Calculated properties

In the lab, KVO3 (Pbcm) shows a band gap of 3.1 eV (powder, 295 K, diffuse reflectance). We ran HSE06 on KVO3 [Cmcm] and found that its calculated band-gap energy is 4.64 eV. When CuY2BaO5 [Pnma] is calculated with HSE06, the calculated band-gap energy is 3.78 eV. When ZnMg2P2 [P2/m] is calculated with HSE06, the calculated band-gap energy is 1.26 eV. When AlLuO3 perovskite is calculated with DD-r2SCANH with spin-orbit coupling, the calculated band-gap energy is 9.14 eV.